1. RhPt5Zn6 (space group P2/m): TM electronic density of states near the Fermi level (within about 0.4 eV) 0.282 states/eV per atom
2. RhPt2Zn (space group R-3m), (10-10) surface, d_slab = 7.9 Å: HSE06 (remark: doubtful) spin polarization ratio near the Fermi energy -31.10 %
3. CaMnIn4Se8 (space group R3m), Ga at the In position (6-fold site), sublattice concentration 1/8: rMS-RPBEl electronic density of states near the Fermi level (within about 0.4 eV) 0.114 states/eV per atom, spin polarization ratio near the Fermi energy 68.45 %, total spin magnetic moment of the cell 9.861 μ_B, largest local magnetic moment (spin contribution) 4.303 μ_B
4. Pb6STe5 (space group P-3m1), (10-10) surface, 7.8 Å film: optPBE-vdW valence band maximum below the vacuum level 4.88 eV
5. Ta5RhPt4 (space group P4/mmm): MACE-MPA-0 (machine-learned potential) frequency of the lowest Γ-point optical mode (negative values denote imaginary frequencies) 40.12 1/cm
6. α-La2W2O9: HSE06 a 7.018 Å, cell parameter along the b axis 7.366 Å, length of lattice vector c 7.291 Å; vs experiment: a = 7.249, b = 7.288, c = 7.043 Å (neutron powder diffraction, on the paper's own axes)
7. Ba5Sr4 (space group I4/mmm): PBEsol electronic density of states near the Fermi level (within about 0.4 eV) 1.374 states/eV per atom
8. ordered AgBr0.75I0.25 (space group I-42m), neutral I vacancy, 32-atom supercell: r2SCAN (remark: doubtful: the moment doesn't fit the electron count, so bands are partly filled on this k-mesh) total spin magnetic moment of the cell 0.500 μ_B, largest local magnetic moment (spin contribution) 0.024 μ_B
9. δ-Pd2Al3 (space group P-3m1), Ge substituting for Pd, 8.33% Ge: PBEsol electronic density of states near the Fermi level (within about 0.4 eV) 0.210 states/eV per atom
10. AgCuAl2Se4 (space group I-42m): PBEsol me* 0.10 m_0
11. ZrCo2P2 (space group I4/mmm), (100) surface, d_slab = 7.3 Å: LDA WF 4.46 eV
12. Ta2V2CrRh (space group Pm): OFR2 electronic density of states near the Fermi level (within about 0.4 eV) 0.767 states/eV per atom
13. HfZrCN (space group I-4m2): r2SCAN+SOC electronic density of states near the Fermi level (within about 0.4 eV) 0.229 states/eV per atom
14. Zr3NiCu2Al3 (space group P31m), neutral Cu self-interstitial, pure-element reservoirs, 27-atom supercell: r2SCAN+SOC formation enthalpy 2.75 eV
15. body-centered cubic Mo, Li on a lattice site, sublattice concentration 1/32: r2SCAN (remark: doubtful) energy of substitution 1.18 eV
16. GaAl2PSb2 (space group P1), Se at the Sb position (site 2 of 4), sublattice concentration 1/8: PBEsol (remark: doubtful) energy of substitution -0.61 eV
17. HgAs2 (space group P-3m1), (11-20) surface, d_slab = 7.4 Å: PBEsol calculated direct gap Eg,dir 0.690 eV
18. LaScO3 (space group P-6m2): MACE-MPA-0 (machine-learned potential) (remark: without LO-TO splitting) maximum zone-center phonon frequency (no LO-TO splitting) 607 1/cm
19. Zr5Ti3N8 (space group P4/mmm), W substituting for Zr (site 1 of 3), 10% W: HSE06 electronic density of states near the Fermi level (within about 0.4 eV) 0.305 states/eV per atom
20. Si7C5Ge2 (space group Imm2): LDA electronic density of states near the Fermi level (within about 0.4 eV) 0.115 states/eV per atom
21. BaCe2ZnS5 (space group I4/mcm): r2SCAN0 calculated HOMO-LUMO energy gap ΔEHL 2.555 eV, largest local magnetic moment (spin contribution) 0.976 μ_B
22. La8Al2Ge (space group C2/m): HSE06 electronic density of states near the Fermi level (within about 0.4 eV) 0.794 states/eV per atom
23. MnRuCoGa (space group F-43m): PBEsol (remark: without LO-TO splitting) maximum zone-center phonon frequency (no LO-TO splitting) 250 1/cm
24. Ta2Mo (space group P-3m1): r2SCAN+SOC electronic density of states near the Fermi level (within about 0.4 eV) 0.955 states/eV per atom
25. HfSn3S2Se6 (space group Pm), As at the S position (next to 1 Hf and 2 Sn), sublattice concentration 1/4: HSE06+D3(BJ) (remark: doubtful: it includes the strain energy of another functional's geometry) energy of substitution 2.33 eV
26. K2CaBr4 (space group C2/m), (100) surface, 6.1 Å film: LDA calculated band-gap energy 4.20 eV
27. NaCl-type ScSe, Rh at the Sc position, sublattice concentration 1/16: PBEsol electronic density of states near the Fermi level (within about 0.4 eV) 0.555 states/eV per atom
28. Sc2HfGe2 (space group P4/mbm), (100) surface, d_slab = 7.1 Å: AM05 calculated band-gap energy 0.00 eV
29. Y2Cu2GeSn (space group P3m1), neutral Cu vacancy (7-fold site), 24-atom cell: LDA electronic density of states near the Fermi level (within about 0.4 eV) 0.296 states/eV per atom
30. V2MoPd (space group P4/mmm), (110) surface, d_slab = 10.8 Å: r2SCAN electronic density of states near the Fermi level (within about 0.2 eV) 1.003 states/eV per atom
31. MgZrZn2, (110) film, about 12 Å thick, with Ag for the outermost Mg: PBEsol electronic density of states near the Fermi level (within about 0.2 eV) 0.580 states/eV per atom
32. ordered Hf0.5Ti0.5MoN2 (space group C2/m), neutral Hf vacancy, 32-atom supercell: HSEsol electronic density of states near the Fermi level (within about 0.4 eV) 0.354 states/eV per atom